{"compound": "Ag5Al2", "space_group": "P-1", "method": "LDA", "near-Fermi-level density of states (DOS, window half-width ≈ 0.4 eV) [states/eV per atom]": 0.281}
{"compound": "Rh2Pt4In7Sn", "space_group": "Pm", "method": "HSE06", "near-Fermi-level density of states (DOS, window half-width ≈ 0.4 eV) [states/eV per atom]": 0.363, "mixing enthalpy with respect to R3̄m RhPt₂Sn₄ and R3̄m RhPt₂In₄ [meV/atom]": 8.404}
{"compound": "Pt3Si", "space_group": "C2/m", "system": "As substituting for Si, 1 in 8", "method": "HSE12", "near-Fermi-level density of states (DOS, window half-width ≈ 0.4 eV) [states/eV per atom]": 0.188}
{"compound": "orthorhombic ordered Sn₀.₃₇₅Si₀.₁₂₅Ge₀.₅", "space_group": "Amm2", "system": "neutral vacancy on the germanium sublattice (site 3 of 3), 32-atom cell", "method": "LAK", "near-Fermi-level density of states (DOS, window half-width ≈ 0.4 eV) [states/eV per atom]": 0.188}
{"compound": "orthorhombic Al₂La₂Ge", "space_group": "Cmcm", "system": "neutral germanium interstitial, 30-atom cell", "method": "r²SCAN", "near-Fermi-level density of states (DOS, window half-width ≈ 0.4 eV) [states/eV per atom]": 0.547}
{"compound": "V5Mo4", "space_group": "I4/mmm", "system": "neutral N interstitial, 27-atom cell", "method": "r²SCAN", "near-Fermi-level density of states (DOS, window half-width ≈ 0.4 eV) [states/eV per atom]": 0.764}
{"compound": "orthorhombic Cu₃Au₅", "space_group": "Cmmm", "system": "neutral vacancy on the gold sublattice (site 2 of 3), 32-atom cell", "method": "HSE06", "near-Fermi-level density of states (DOS, window half-width ≈ 0.4 eV) [states/eV per atom]": 0.232}
{"compound": "monoclinic Pt₄Sr₃Ge₂", "space_group": "C2/m", "system": "barium dopant on a strontium site (12-fold site), 1 in 9", "method": "WC", "near-Fermi-level density of states (DOS, window half-width ≈ 0.4 eV) [states/eV per atom]": 0.434}
{"compound": "Heusler AlRu₂Nb", "method": "revTPSS", "near-Fermi-level density of states (DOS, window half-width ≈ 0.4 eV) [states/eV per atom]": 0.116}
{"compound": "Pt2SSe3", "space_group": "P3m1", "system": "Br substituting for Se (site 1 of 3), 16.7% Br", "method": "LDA", "remark": "doubtful: it relaxed to a cell whose proportions differ from the given one's by over 8%", "near-Fermi-level density of states (DOS, window half-width ≈ 0.4 eV) [states/eV per atom]": 0.363}
{"compound": "orthorhombic InMg₅", "space_group": "Cmmm", "method": "PBEsol", "near-Fermi-level density of states (DOS, window half-width ≈ 0.4 eV) [states/eV per atom]": 0.444}
{"compound": "TiRh3Au5", "space_group": "Imm2", "method": "LDA", "near-Fermi-level density of states (DOS, window half-width ≈ 0.4 eV) [states/eV per atom]": 0.787}
{"compound": "B11 AgTi", "system": "tantalum dopant on a titanium site, 1 in 16", "method": "r²SCAN-L", "near-Fermi-level density of states (DOS, window half-width ≈ 0.4 eV) [states/eV per atom]": 0.635}
{"compound": "monoclinic Zn₆Ir₃Mg₂", "space_group": "C2/m", "system": "neutral vacancy on the iridium sublattice (next to 1 Ir, 3 Mg and 8 Zn), 33-atom cell", "method": "PBEsol", "near-Fermi-level density of states (DOS, window half-width ≈ 0.4 eV) [states/eV per atom]": 0.375}
{"compound": "tetragonal CsF₂", "space_group": "I4/mmm", "method": "LDA", "near-Fermi-level density of states (DOS, window half-width ≈ 0.4 eV) [states/eV per atom]": 0.470}
{"compound": "rhombohedral Co₃TeO₆", "space_group": "R3", "method": "r²SCAN", "remark": "not the ground state", "near-Fermi-level density of states (DOS, window half-width ≈ 0.4 eV) [states/eV per atom]": 0.261, "spin polarization P close to the Fermi level [%]": -82.06, "maximum spin magnetic moment on a single atom [Bohr magnetons]": 2.687, "experimental value": "ordered moment 2.87 μB (for Co, 1.5 K, neutron powder diffraction)"}
{"compound": "La5Ag2Sn", "space_group": "I4/mcm", "system": "neutral La vacancy (14-fold site), 32-atom cell", "method": "HSE06", "near-Fermi-level density of states (DOS, window half-width ≈ 0.4 eV) [states/eV per atom]": 0.987}
{"compound": "Sr2Au3CuGa4", "space_group": "C222", "system": "Ge substituting for Ga (site 1 of 3), 1 in 12", "method": "HSE06", "near-Fermi-level density of states (DOS, window half-width ≈ 0.4 eV) [states/eV per atom]": 0.359}
{"compound": "orthorhombic TaSc₄S₂", "space_group": "Cmcm", "method": "TPSS", "near-Fermi-level density of states (DOS, window half-width ≈ 0.4 eV) [states/eV per atom]": 0.877}
{"compound": "Zr2Ta2MoC5", "space_group": "Cm", "method": "r²SCAN+SOC", "near-Fermi-level density of states (DOS, window half-width ≈ 0.4 eV) [states/eV per atom]": 0.290}
{"compound": "tetragonal Ni₃Pd₅", "space_group": "P4/mmm", "system": "silver dopant on a nickel site (site 1 of 2), 16.7% Ag", "method": "PBEsol", "near-Fermi-level density of states (DOS, window half-width ≈ 0.4 eV) [states/eV per atom]": 1.417, "spin polarization P close to the Fermi level [%]": -46.38, "net spin magnetization integrated over the cell [Bohr magnetons]": 6.698, "maximum spin magnetic moment on a single atom [Bohr magnetons]": 0.850}
{"compound": "hexagonal Zn₃RhIr₂Y₃", "space_group": "P6̄2m", "system": "palladium dopant on an iridium site, 16.7% Pd", "method": "optPBE-vdW", "near-Fermi-level density of states (DOS, window half-width ≈ 0.4 eV) [states/eV per atom]": 0.526}
{"compound": "orthorhombic Ga₄Au₃PdY₂", "space_group": "C222", "system": "lead dopant on a gallium site (site 2 of 3), 1 in 12", "method": "r²SCAN", "near-Fermi-level density of states (DOS, window half-width ≈ 0.4 eV) [states/eV per atom]": 0.447}
{"compound": "IrPt7", "space_group": "Fm-3m", "system": "neutral Pt vacancy (next to 12 Pt), 32-atom cell", "method": "r²SCAN", "near-Fermi-level density of states (DOS, window half-width ≈ 0.4 eV) [states/eV per atom]": 1.409}